Calculated properties

Pb₂STe (No. 166) by GGA-PBEsol (remark: doubtful: it includes the strain energy of another functional's geometry) => formation enthalpy -0.4 eV per atom
PtPdGeSi (No. 26) by PET-MAD-S 1.6 (machine-learned potential) => formation enthalpy -0.5 eV per atom
HfTiO4 (P4/nbm) by GGA-PBE => formation enthalpy -3.3 eV per atom [measured: HfTiO4 (orthorhombic alpha-PbO2 type, disordered, Pbcn): formation enthalpy = -2034 kJ/mol (powder, 298 K, oxide-melt solution calorimetry with tabulated oxide enthalpies)]
tetragonal SrZrO3 (I4/mcm) by MACE-MPA-0 (machine-learned potential) => formation enthalpy -3.4 eV per atom [measured: SrZrO3 (Pnma): formation enthalpy = -1767.3 kJ/mol (298 K)]
GaAlN₂ (No. 8) by PET-OMAD-S (machine-learned potential) => formation enthalpy -1.0 eV per atom
Mg₄Cd₂SSe₂Te₃ (No. 8) by PET-OMAD-S (machine-learned potential) => formation enthalpy -0.8 eV per atom
InGaSe₂ (No. 8) by PBE+D3 (remark: doubtful: it includes the strain energy of another functional's geometry) => formation enthalpy -0.6 eV per atom
Pt₄NiPdSi₃ (No. 6) by AM05 => formation enthalpy -0.7 eV per atom
EuGeN₂ (No. 156) by PET-OMat-S (machine-learned potential) => formation enthalpy -0.3 eV per atom
anatase TiO₂ (No. 141) by LDA => formation enthalpy -3.5 eV per atom [measured: formation enthalpy = -939.7 kJ/mol (anatase, 298 K)]
Cs₄PbCl₆ (No. 167) by GGA-PBE => formation enthalpy -1.8 eV per atom
SbVN2Cl2 (R3m) by MACE-MPA-0 (machine-learned potential) (remark: doubtful: it includes the strain energy of another functional's geometry) => formation enthalpy -0.4 eV per atom
PbTe (No. 194) by GGA-PBEsol => formation enthalpy -0.3 eV per atom [measured: PbTe (altaite, Fm-3m): formation enthalpy = -16.7 kcal/mol]
PbGe₃STe₃ (No. 6) by PET-OMat-S (machine-learned potential) (remark: doubtful: it includes the strain energy of another functional's geometry) => formation enthalpy -0.1 eV per atom
1T-CrTe₂ by rev-vdW-DF2 => formation enthalpy -0.2 eV per atom
Ga₅Al₃N₃As₅ (No. 156) by PBE+D2 (remark: doubtful: it includes the strain energy of another functional's geometry) => formation enthalpy -0.3 eV per atom
BaCd₂CTe (No. 156) by GGA-PBEsol (remark: doubtful: it includes the strain energy of another functional's geometry) => formation enthalpy 0.1 eV per atom
RuIr (Pmmn) by rev-vdW-DF2 (remark: doubtful: it includes the strain energy of another functional's geometry) => formation enthalpy 0.0 eV per atom
BAs (No. 194), nanosheet, 1-layer-thick film by optB88-vdW (remark: doubtful: it includes the strain energy of another functional's geometry) => formation enthalpy 0.5 eV per atom
Sr₂HfSnO₆ (No. 87) by MACE-MPA-0+D3(BJ) (machine-learned potential) => formation enthalpy -3.1 eV per atom
Pb₂Mg₄I₁₁Br (No. 6) by PET-OMat-S+D3(BJ) (machine-learned potential) => formation enthalpy -1.2 eV per atom
1T-TaS2 (P-3m1) by PET-OMat-S (machine-learned potential) (remark: doubtful: it includes the strain energy of another functional's geometry) => formation enthalpy -1.0 eV per atom [measured: TaS2 (P63/mmc): formation enthalpy = -1.223 eV/atom (powder, Kubaschewski's thermochemical tables)]
CdS (P63/mmc) by r²SCAN => formation enthalpy -0.7 eV per atom [measured: CdS (ZnS type): formation enthalpy = -162 kJ/mol]
MgZnCdO₃ (No. 8) by SevenNet-l3i5 (machine-learned potential) => formation enthalpy -1.7 eV per atom
Li₃AgC₂O₆ (No. 1) by GGA-PBEsol => formation enthalpy -1.6 eV per atom
Mg2Sn (P-62m) by PET-MAD-S 1.6 (machine-learned potential) => formation enthalpy -0.1 eV per atom [measured: Mg2Sn (Fm-3m): formation enthalpy = -76.57 kJ/mol]
Cd2GeSiO6 (R3) by PBE+D3(BJ) (remark: doubtful: it includes the strain energy of another functional's geometry) => formation enthalpy -1.8 eV per atom
La₂Y₂ScAl₃O₁₂ (No. 81) by PBE+rVV10L (remark: doubtful: it includes the strain energy of another functional's geometry) => formation enthalpy -3.4 eV per atom
MnTiSe₃ (No. 160), nanosheet, 1-layer-thick film by rev-vdW-DF2 (remark: not the ground state) => formation enthalpy -0.7 eV per atom
CsKTe₃ (No. 36) by PW91 (remark: doubtful: it includes the strain energy of another functional's geometry) => formation enthalpy -0.8 eV per atom
MnPSe₃ (No. 12), nanosheet, 1-layer-thick film by SevenNet-0 (machine-learned potential) (remark: doubtful: it includes the strain energy of another functional's geometry) => formation enthalpy -0.3 eV per atom
Ti₃Pb (No. 194) by GGA-PBE (remark: doubtful: it includes the strain energy of another functional's geometry) => formation enthalpy 0.0 eV per atom